First-principles data

Q: What does DFT-PBEsol give for La1 Rb1 Se1 Te1 (R3m, no. 160)?
A: The elastic Debye temperature is 186.9 K.

Task: estimate the DFT-HSE06 result for Au1 C1 Zr2 (R-3m, no. 166).
Answer: density of states within about 0.2 eV of the Fermi level 0.592 states/eV per atom and mean Fermi velocity 3.805 10⁵ m/s

Q: What does PET-OMAD-S+D3(BJ) (machine-learned potential) give for Ba1 Ca1 Se4 Sr2 (P2/m, no. 10) (-1% [100] uniaxial strain)?
A: The lowest optical phonon at the zone centre (negative if imaginary) is 60.17 cm⁻¹.

Q: What does DFT-HSE06 give for Lu3 S2 Te1 (P-3m1, no. 164)?
A: The volume is 21.9 Å³ per atom.

Q: What does r2SCAN+D3(BJ) give for Ba4 Cl1 Sb1 Te2 (I4/mmm, no. 139)?
A: The hole mass (harmonic mean over directions) is 0.393 m_e.

Q: What does r2SCAN+rVV10 give for ordered WSe1.5Te0.5 (Imm2, no. 44)?
A: The density is 9.198 g/cm³, the mean distance to the nearest neighbour is 2.562 Å, the lattice constant a is 3.356 Å, the lattice constant b is 27.16 Å, the lattice constant c is 5.800 Å and the mean distance from Se to its 3 nearest neighbours is 2.537 Å.

Task: estimate the LMBJ result for Al2 As3 Ga1 (Cmc21, no. 36).
Answer: electron effective mass 0.23 electron masses

Task: estimate the PET-OMat-S (machine-learned potential) result for ordered Pd2Ge0.5Si0.5 (P4/mmm, no. 123) (remark: without LO-TO splitting).
Answer: highest zone-center phonon 338 cm⁻¹

Q: What does DFT-HSE06 give for ordered Sc0.5Al0.5N (Pmmn, no. 59)?
A: The theoretical smallest direct gap is 2.022 eV.

Q: What does DFT-r2SCAN give for Al4 Ni1 Rh1 (I4/mmm, no. 139) (constrained to the Mg4RhNi lattice)?
A: The mean distance to the nearest neighbour is 2.585 Å and the mean distance from the Al site to its 4 nearest neighbours is 2.585 Å.

Q: What does DFT-HSE06 give for Cd3Zn4Se7 (R3m) (+1% biaxial strain in the (0001) plane)?
A: The volume is 25.9 Å³ per atom.

Q: What does DFT-HSE06 give for Ca2 S1 Se2 Sr1 (Immm, no. 71) (ε_biax = -1.2% in the (001) plane)?
A: The theoretical smallest direct gap is 3.600 eV, the energy relative to the unstrained cell is 2.589 meV/atom and the mean in-plane stress, positive in tension is -1.322 GPa.

Q: What does DFT-PBEsol give for orthorhombic potassium metaniobate (under +1.12% shear between [001] and [100])?
A: The theoretical smallest direct gap is 2.874 eV.

Q: What does DFT-HSE06 give for copper selenophosphate (P-43m, no. 215) (under biaxial strain of +1% in the (001) plane, other dimensions fixed) (remark: doubtful)?
A: The theoretical smallest direct gap is 0.673 eV.
In the lab, unstrained Cu3PSe4 (Pmn21) shows a band gap of 1.35 eV (optical band gap).

Q: What does PET-OMAD-S+D3(BJ) (machine-learned potential) give for Al6 As3 P2 Sb1 (Pmm2, no. 25) (remark: without LO-TO splitting)?
A: The highest zone-center phonon is 440 cm⁻¹.

Q: What does DFT (LDA) give for orthorhombic AgCNS?
A: The theoretical band gap is 2.15 eV.
Measurements on AgCNS (C2/c) find a band gap of 3.4 eV (powder, nanostructure, diffuse reflectance).